BiSbO4 (space group No. 65) by PBE → electron effective mass 0.37 m₀
BaSrZr2O6 (space group No. 38), under biaxial strain of +3.6% in the (001) plane by PBEsol (remark: doubtful: the cell may not be fully relaxed) → electron effective mass 0.50 m₀
YAl3N4 (space group No. 12) by PBEsol (remark: doubtful) → electron effective mass 0.34 m₀
LuGa2AlO6 (space group R3) by PBEsol → electron effective mass 0.32 m₀
AlTaO4 (space group No. 15), under biaxial strain of +1.5% in the (001) plane by PBEsol → electron effective mass 2.75 m₀
Sr3ZrTiO7 (space group No. 107) by PBEsol → electron effective mass 0.66 m₀
Ga4SeS3, 2D sheet, uniaxially strained in-plane by +1.6%, normal to a shortest lattice vector, remaining dimensions unchanged by r2SCAN+D3(BJ) → electron effective mass 0.21 m₀
cubic CsO4Cl, +0.5% uniaxial strain parallel to [110] by r²SCAN → electron effective mass 0.57 m₀
Ba2ScNbO6 (space group No. 123) by PBEsol (remark: doubtful) → electron effective mass 0.43 m₀
CuAu-I GaAlAs2, under biaxial strain of -1.5% in the (001) plane by PBE (remark: doubtful) → electron effective mass 0.07 m₀
Ga5AlP6 (space group No. 8), under biaxial strain of +1% in the (001) plane by GLLB-SC (remark: doubtful) → electron effective mass 0.35 m₀
KYTi2O6 (space group No. 123) by PBE (remark: doubtful) → electron effective mass 0.59 m₀
gamma-Si3N4 (space group No. 227), under biaxial strain of +1.5% in the (001) plane by r²SCAN → electron effective mass 0.38 m₀ [lab value: Si3N4 (amorphous): electron mass 0.5 m_e (film, approximate value)]
InGaAl2O6 (space group Cm), +1.5% shear strain between [001] and [010] by PBEsol → electron effective mass 0.29 m₀
α-Ga2O3 (space group No. 167), -1.2% uniaxial strain parallel to [11-20] by vdW-DF-cx → electron effective mass 0.23 m₀ [lab value: Ga2O3 (alpha (corundum, rhombohedral), R-3c): electron mass 0.316 m_e (film, along c, infrared ellipsometry)]
ScYAl2O6 (space group No. 164) by PBEsol → electron effective mass 0.42 m₀
WMoSe2Te2 (space group No. 187), under biaxial strain of -0.75% in the (0001) plane by r2SCAN+D3(BJ) → electron effective mass 0.66 m₀
thortveitite-type Cd2As2O7, under biaxial strain of +0.75% in the (001) plane by PBE (remark: doubtful: the differences between the cells may be largely numerical noise or rounding) → electron effective mass 0.26 m₀
CdTiAs2 (space group No. 160) by PBEsol → electron effective mass 1.29 m₀
HgBi2TiO6 (space group No. 99) by LDA → electron effective mass 0.59 m₀
manganite (HMnO2), under 8 GPa by MS2 → electron effective mass 1.64 m₀
Pb4SSe2Te (space group No. 6) by LDA → electron effective mass 0.34 m₀
Au8O3S (space group No. 111) by PBE → electron effective mass 0.61 m₀
HfTi3O8 (space group No. 8), under biaxial strain of -0.5% in the (100) plane by GFN1-xTB (tight binding) (remark: doubtful) → electron effective mass 2.89 m₀